Formula & Symmetry & System & observed & Theory & Remark & Volume [Å³/atom] \\
\hline
Ti3W3Al2C4 & P-3m1 & - & - & r²SCAN & - & 12.3 \\
hexagonal MoP & - & at 10 GPa & MoP (P-6m2) at ambient pressure: volume 14.35 Å³/atom (diffraction) & GGA-PBE & - & 13.9 \\
Al2Ga2N3P & Cm & +1.2% uniaxial strain along [010] & - & MACE-MPA-0 (machine-learned potential) & - & 13.5 \\
Al2LaO6Y & Imm2 & - & - & r²SCAN & - & 10.5 \\
C3CrNbTa & P3m1 & - & - & GGA-PBE & doubtful & 10.5 \\
Ca2Se3Te3Zr2 & Amm2 & - & - & rev-vdW-DF2 & - & 30.9 \\
In2NSb & P-4m2 & - & - & LDA & - & 22.9 \\
Hf3Pt & P63/mmc & at 2.5 GPa & - & GGA-PBEsol & - & 18.8 \\
Na2NbO6Ta & Pmm2 & - & - & GGA-PBE & - & 12.7 \\
cubic HfO3Sr & - & +0.8% uniaxial strain along [110] & - & GGA-PBE & - & 14.2 \\
As2Cl2ScTa & P2/m & - & - & PBE+D3(BJ) & - & 20.4 \\
TaTiW2 & P-3m1 & +1% uniaxial strain along [11-20] & - & GGA-PBEsol & - & 16.2 \\